First-principles data

Crystal, Symmetry, Case, Method, Remark, Magnetic moment [Bohr magnetons per atom], measured
Cr2MoFe, "R-3m, #166", -, AM05, -, 0.00, -
CoIn, "Pm-3m, #221", -, PBEsol+SOC, -, 0.21, -
CrPd2Zn, "Fmmm, #69", -, DFT (r2SCAN), -, 0.00, -
Co3N, P6322, "-2.25% biaxial strain in the (11-20) plane, other dimensions held", HISS, doubtful: the cell isn't fully relaxed, 1.50, -
Mn2CoIn, "F-43m, #216", -1.5% biaxial strain in the (111) plane, hybrid DFT (HSE06), not the ground state, 2.61, "unstrained Mn2CoIn (F-43m): saturation moment per atom = 0.475 μB (polycrystal, 5 K, SQUID)"
1T-VTe2, P-3m1, -, HSE06+D3(BJ), -, 0.49, -
GdAgO, P4/nmm, -, PBEsol+U, -, 2.33, -
MnCoPtAu, "Pmmm, #47", -, DFT (r2SCAN), "not the ground state; doubtful: the run may have ended in a false, metastable or unconverged electronic or spin state", 0.50, -
Pt3Ni2Cd, "P4/mmm, #123", -, DFT (LDA), -, 0.25, -
cubic titanium trifluoride, -, -, optB88-vdW, -, 0.25, -
ScVF6, Fm-3m, -, LDA+U, -, 0.25, -
LaMn2O6, "P-31m, #162", -, BEEF-vdW, -, 0.56, -
LuDyO4, "Cm, #8", -, DFT (r2SCAN), -, 0.83, -
D022-Mn3Ga, -, +1% uniaxial strain along [001], WC, -, 0.45, "unstrained Mn3Ga (D0_22, I4/mmm): saturation moment per atom = 0.1 μB"
SrVNiAs2, I-4m2, -, hybrid DFT (HSE06), -, 0.21, -
CaIr2O6, "P-31m, #162", -, DFT (PBEsol), -, 0.22, -
Mn2BiS, C2/m, -, DFT (LDA), -, 2.09, -
CuAuMnGeSe4, "I-4, #82", -, DFT (r2SCAN), -, 0.62, -
Heusler NbCo2Al, Fm-3m, +0.8% biaxial strain in the (001) plane, hybrid DFT (HSE06), -, 0.53, unstrained NbCo2Al (Fm-3m): saturation moment per atom = 0.338 μB (at 4.2 or 5 K)
Cs2RuBrCl5, "I4mm, #107", -, DFT (PBEsol), -, 0.22, -
MgV2Br6, "C2/m, #12", on the lattice of MgV2Cl6, rVV10, -, 0.67, -
ThCr2Si2-type LaCo2P2, -, at 2 GPa, MN15-L, -, 0.50, "LaCo2P2 (tetragonal, I4/mmm) at ambient pressure: saturation moment per atom = 0.156 μB (magnetic measurement)"
MnFeSn2, Fm-3m, -, WC, -, 1.06, -
PtRuCuAl, "P4_2/mmc, #131", -, HISS, -, 0.35, -
Ta5Fe, P4/mmm, +1.2% biaxial strain in the (100) plane, DFT (PBEsol), -, 0.07, -
FeB (iron monoboride), "Pnma, #62", on the lattice of VB, OFR2, -, 0.99, "unstrained FeB (FeB type, Pnma): saturation moment per atom = 0.56 μB (bulk magnetic measurements)"
TaWV2S8, "Pmm2, #25", -, HSE06+D3(BJ), -, 0.23, -
La6IrO12, "R-3, #148", +1.6% uniaxial strain along [0001], r2SCAN+D3(BJ)-ATM, -, 0.16, -
PbRuTeO6, "P312, #149", at 5 GPa, hybrid DFT (HSE06), -, 0.22, -
PtNi2, "Cmcm, #63", -, r2SCAN+rVV10, -, 0.65, -
Fr2MoAgCl6, "Fm-3m, #225", -, optB88-vdW, -, 0.30, -
half-Heusler GdPdSb, -, -, vdW-DF-cx+U, -, 2.33, -